First-principles data

HSE06 run on zircon-type GdVO4, uniaxial [001] strain of -1.6% finished: largest spin moment on one atom = 6.843 μB
r2SCANh run on monoclinic MgCrF5 (C2/c), AFM ↑↑↓↓ finished: largest spin moment on one atom = 2.851 μB, energy relative to the parallel start = 0.376 meV per Cr atom
PBE0 run on CrGeF4 (C2/c) (remark: not the ground state) finished: largest spin moment on one atom = 3.298 μB
HISS run on monoclinic AmS2 (P21/m) (remark: not the ground state) finished: largest spin moment on one atom = 5.741 μB
HSE06 run on tetragonal BaLaFeTaO6 (I-4) (remark: doubtful: the run may have ended in a false, metastable or unconverged electronic or spin state) finished: largest spin moment on one atom = 3.708 μB
mBEEF run on monoclinic MnV2O2F8 (C2/m), pressure: 1 GPa finished: largest spin moment on one atom = 4.498 μB
AM05 run on tetragonal Rb2NiF4 (I4/mmm), spin spiral with a rotation angle of 120° finished: largest spin moment on one atom = 1.653 μB, energy relative to the parallel start = 0.224 meV per Ni atom
vdW-DF2 run on trigonal Ba5V5O14 (P-3m1) finished: largest spin moment on one atom = 1.756 μB
PBEsol+U run on rhombohedral TiVO3 (R3c) finished: largest spin moment on one atom = 2.382 μB
PBEsol run on trigonal Cs2LiCrH6 (P-3m1), AFM, alternating (10-10) planes finished: largest spin moment on one atom = 2.856 μB, energy relative to the ferromagnetic start = -0.40 meV per Cr atom
PBE0 run on trigonal Na3CrBr6 (P-31c), at the lattice parameters of Na3CrCl6 finished: largest spin moment on one atom = 3.022 μB
N12 run on rhombohedral CoSnCl6 (R-3) finished: largest spin moment on one atom = 2.371 μB
rVV10+SOC run on rhombohedral NpO2F2 (R-3m), under uniaxial strain of +3% in the [11-20] direction, other dimensions fixed finished: largest spin moment on one atom = 0.841 μB, largest orbital moment on one atom, in size = 0.582 μB
r2SCAN run on orthorhombic AgCoTiO4 (Pnma) finished: largest spin moment on one atom = 3.010 μB
HSE06 run on triclinic La4Ni3PdO10 (P-1) finished: largest spin moment on one atom = 1.711 μB
r2SCAN run on rhombohedral Ba2LaRuO6 (R-3), uniaxial [1-100] strain of -1.6% finished: largest spin moment on one atom = 2.099 μB, energy relative to the unstrained cell = 0.042 meV/atom, uniaxial stress, positive in tension = -0.291 GPa [measured: unstrained Ba2LaRuO6 (P-1): ordered moment 1.96 μB (powder, for Ru, neutron diffraction)]
HSE06 run on orthorhombic Hf2TiVO8 (Pmm2) finished: largest spin moment on one atom = 0.992 μB
B1WC run on trigonal ReF6 (P-31m) finished: largest spin moment on one atom = 0.785 μB
r2SCAN run on tetragonal Sr2FeAsO6 (I4/m), AFM, alternating (110) planes finished: largest spin moment on one atom = 4.022 μB, median energy of the optical transitions = 6.622 eV
HSE06 run on orthorhombic Ti3VO8 (Immm), under biaxial strain of +0.75% in the (100) plane finished: largest spin moment on one atom = 0.982 μB
HSEsol run on Co3N (P6322), -0.8% biaxial strain in the (10-10) plane finished: largest spin moment on one atom = 1.461 μB
LDA+U run on ferberite (FeWO4) finished: largest spin moment on one atom = 3.579 μB [measured: ordered moment 4.75 μB (for Fe, 30 K, neutron powder diffraction)]
LDA run on rhombohedral Tl4MnSnF12 (R-3m), pressure: 8 GPa finished: largest spin moment on one atom = 2.762 μB
r2SCAN+rVV10 run on TiMn2S6 (C2/m), at 1 GPa finished: largest spin moment on one atom = 3.098 μB